First-principles data

- Ga3AlN4 in Pm, No. 6, -2.25% biaxial strain in the (001) plane, other dimensions held: DFT-PBE avg. NN distance r_NN 1.907 Å, minimum distance from Al to its nearest neighbors 1.878 Å, maximum first-shell bond length around aluminum 1.888 Å
- Ti2CdPb in Pmmm, No. 47, -1.5% biaxial strain in the (001) plane: r2SCAN+rVV10 atomic volume 18.8 A^3/atom
- RuPd2Co3Si3 in Amm2, No. 38: DFT-PBEsol N(E) within ~0.2 eV of E_F 0.868 states/eV per atom, spin polarization around the Fermi energy -32.27 %, largest atomic spin magnetic moment 0.852 μ_B
- Rb2HgF4 in I4/mmm, No. 139, at 2 GPa: DFT-r2SCAN (remark: doubtful) c-axis lattice parameter 13.62 Å, minimum distance from Hg to its nearest neighbors 2.255 Å, maximum first-shell bond length around mercury 2.258 Å; vs experiment: Rb2HgF4 (I4/mmm) at ambient pressure: c = 13.757 Å (single crystal, single-crystal diffraction)
- BaCu3O4 in Cmmm, No. 65, +2% biaxial strain in the (001) plane: DFT (LDA) (remark: doubtful) energy relative to the unstrained structure 12.68 meV per atom
- In2YAlN4 in P3m1: SevenNet-0 (machine-learned potential) lowest zone-center optical phonon frequency (negative if imaginary) 56.58 cm^-1
- VMoN2 in P-3m1: DFT-PBEsol ΔH_f -0.98 eV atom⁻¹
- HfTiGe2Si2 in C2, +0.8% uniaxial strain along [001]: SevenNet-0 (machine-learned potential) energy relative to the unstrained structure 0.537 meV per atom, σ_uniaxial (tensile > 0) 1.342 GPa
- rhombohedral germanium monotelluride, -0.8% biaxial strain in the (0001) plane: PET-MAD-S 1.6 (machine-learned potential) lowest zone-center optical phonon frequency (negative if imaginary) 116.9 cm^-1
- HgPBr in Cm, No. 8: PBE+D3(BJ) N(E) within ~0.2 eV of E_F 0.118 states/eV per atom
- Pb2HfZrO6 in P4mm, No. 99, +1% biaxial strain in the (100) plane: DFT-PBEsol calculated direct band gap 2.604 eV
- Pb3GeSn2 in P3m1, No. 156, at 4 GPa: DFT-r2SCAN calculated VBM–CBM gap 0.00 eV
- Hg2SeTe in P3m1: DFT (LDA) atomic volume 30.6 A^3/atom
- Pt2Al3 in P-3m1, at 10 GPa: DFT-r2SCAN atomic volume 15.1 A^3/atom
- VNbC2 in P-6m2, No. 187: DFT-PBE atomic volume 12.0 A^3/atom
- NiFe in C2/m, +1.5% biaxial strain in the (100) plane: DFT (LDA) calculated VBM–CBM gap 0.00 eV
- TaNb3Si2C6 in P3m1, No. 156: DFT-r2SCAN N(E) within ~0.4 eV of E_F 0.341 states/eV per atom
- zinc metavanadate in C2, No. 5, at 15 GPa: PET-MAD-S 1.6+D3(BJ) (machine-learned potential) atomic volume 9.7 A^3/atom; vs experiment: ZnV2O6 (C2) at ambient pressure: volume = 11.07 Å³/atom (diffraction)
- KBiV2O7 in Pmc21: DFT-r2SCAN largest atomic spin magnetic moment 0.000 μ_B
- MnZn5O6 in P3m1, No. 156: PET-OMat-S (machine-learned potential) G_VRH 39.38 GPa, modulus of elasticity (Hill average) 106.7 GPa, elastic stiffness constant C11 180.2 GPa, elastic stiffness constant C12 100.7 GPa, elastic stiffness constant C13 88.54 GPa, elastic stiffness constant C33 190.2 GPa
- 1T-tantalum(IV) sulfide: PBE+D3(BJ) N(E) within ~0.2 eV of E_F 0.462 states/eV per atom, mean Fermi velocity ⟨v_F⟩ 5.633 10⁵ m/s, G_VRH 41.40 GPa, modulus of elasticity (Hill average) 98.65 GPa, elastic stiffness constant C11 185.5 GPa, elastic stiffness constant C12 31.48 GPa
- BaSrRu2O6 in Imm2, No. 44, -1% biaxial strain in the (001) plane: DFT (LDA) a 5.453 Å, b-axis length 7.705 Å, c-axis lattice parameter 5.597 Å, calculated density 7.388 g/cm3, avg. NN distance r_NN 2.069 Å, minimum distance from Ru to its nearest neighbors 1.935 Å
- Tl3ClBr2 in P-6m2, +2.4% biaxial strain in the (0001) plane, other dimensions held: DFT-PBE lowest zone-center optical phonon frequency (negative if imaginary) 12.60 cm^-1
- BaSr2Ru3O9 in P4/mmm, No. 123: SCAN N(E) within ~0.4 eV of E_F 0.277 states/eV per atom, spin polarization around the Fermi energy -63.43 %, largest atomic spin magnetic moment 1.416 μ_B